FeZnO<sub>2</sub> (P4/mmm) by PBE -> volume 10.5 Å³ per atom
Ga<sub>3</sub>NO<sub>3</sub> (P6<sub>3</sub>/m), +2.4% (10-10) biaxial strain, out-of-plane dimension fixed by PET-MAD-S 1.6 (machine-learned potential) -> energy relative to the unstrained cell 15.06 meV/atom, mean in-plane stress, positive in tension 7.400 GPa
ordered Hf<sub>0.5</sub>Ti<sub>0.5</sub>S<sub>3</sub>, freestanding sheet, in-plane strain: +1%, biaxial by r2SCAN (remark: doubtful) -> ionization energy 6.11 eV
Pb<sub>4</sub>Pt (Ccce) by revTPSS -> volume 26.8 Å³ per atom; vs measured: Pb4Pt (P4/nbm): volume = 26.55 Å³/atom (diffraction)
MnCoTe2 (Pmma) by SevenNet-l3i5 (machine-learned potential) -> volume 17.5 Å³ per atom
PbSi<sub>9</sub> (I-4) by PBE -> formation energy 0.12 eV per atom
SnIn<sub>2</sub>Li (Fm-3m) by PBEsol (remark: doubtful: the cell is unstable against strain in DFT) -> elastic constant C11 26.47 GPa, elastic constant C12 46.27 GPa, elastic constant C44 2.92 GPa
YCI, sheet, +1.5% uniaxial strain along a shortest lattice vector by PBEsol -> work function 4.44 eV